DFT results

## cobalt nickel silicide CoNiSi₄ (P4/mmm)
r2SCAN results
volume: 13 Å³/atom

## scandium molybdenum nitride Sc₃MoN₅ (C2/m)
r2SCAN results
volume: 12 Å³/atom

## Mg3Ru2In5 (Cmcm)
r2SCAN results
volume: 22 Å³/atom

## La2VTe5 (P1)
r²SCAN+rVV10 results
volume: 30 Å³/atom

## cobalt silver antimonide Co₃Ag₃Sb₄ (Pm)
r²SCAN+rVV10 results
volume: 18 Å³/atom

## La2CoSb3 (Pnma)
r²SCAN+rVV10 results
volume: 29 Å³/atom

## K2MnO4 (Pnma)
r²SCANh results
volume: 16 Å³/atom
expt.: volume = 16.65 Å³/atom (diffraction)

## lutetium iridium oxide LuIrO₄ (Cmmm)
r2SCAN results
volume: 12 Å³/atom

## silver titanium sulfide Ag₅TiS₄ (Cm)
r²SCAN+rVV10 results
volume: 20 Å³/atom

## barium molybdenum oxide BaMoO₃ (P6₃/mmc)
r2SCAN results
volume: 14 Å³/atom

## CdNi₃XeO₈ (R3̄m)
r²SCAN+U results
volume: 14 Å³/atom

## K2AgO(NO3) (Pca21)
r2SCAN results
volume: 17 Å³/atom

## indium molybdenum oxide In₂MoO₃ (P3)
r2SCAN results
volume: 15 Å³/atom

## SrGa₂GeN₄ (Pca2₁)
r2SCAN results
volume: 13 Å³/atom

## zircon-type holmium chromate
r²SCAN+U results
volume: 13 Å³/atom
expt.: volume = 13.21 Å³/atom (diffraction)

## calcium palladium carbide CaPd₅C₃ (P3̄)
r2SCAN results
volume: 14 Å³/atom

## MnRuIrBe intermetallic (P4mm)
r²SCANh results
volume: 12 Å³/atom

## GeSb₂Se₇ (P1̄)
r²SCAN+rVV10 results
volume: 30 Å³/atom

## Sc₃AsSe₆ (F222)
r²SCAN+rVV10 results
volume: 24 Å³/atom

## GeBN₂Cl (P1)
r²SCAN+rVV10 results
volume: 17 Å³/atom

## titanium sesquioxide (Ti₂O₃) (Fddd)
r2SCAN results
volume: 11 Å³/atom
expt.: Ti2O3 (R-3c): volume = 10.53 Å³/atom (diffraction)

## SrTcO3 (I4/mcm)
r2SCAN results
volume: 12 Å³/atom

## lanthanum titanium gold oxide La₂TiAu₄O₂ (Ccce)
r2SCAN results
volume: 20 Å³/atom

## niobium molybdenum manganese phosphide NbMoMn₃P₅ (P3m1)
r²SCAN+rVV10 results
volume: 14 Å³/atom

## LiSmO2 (Pnma)
r²SCANh results
volume: 13 Å³/atom

## nickel copper silicide NiCuSi₂ (Cmcm)
r2SCAN results
volume: 13 Å³/atom

## gallium silicide GaSi₂ (C2/c)
r2SCAN results
volume: 20 Å³/atom

## zirconium niobium molybdenum sulfide ZrNbMoS₅ (P1)
r²SCAN+rVV10 results
volume: 19 Å³/atom

## cobalt manganese selenide CoMnSe₃ (Pmn2₁)
r²SCAN+rVV10 results
volume: 18 Å³/atom

## CrPoBr (P2₁/m)
r²SCAN+rVV10 results
volume: 28 Å³/atom

## diamond cubic Si (Fd-3m)
HSE06 results
volume: 20 Å³/atom
expt.: volume = 20.02 Å³/atom (diffraction)

## Sr4TaP (P-3m1)
r2SCAN results
volume: 45 Å³/atom